Calculated properties

- MnCoNiGa in F-43m: r²SCAN cell volume per atom 11.8 A^3/atom
- sodium sulfide Na2S in P63/mmc: r²SCAN E_f -1.18 eV atom⁻¹; vs measured: Na2S (Fm-3m): formation enthalpy = -365 kJ/mol (298 K, thermochemical tables)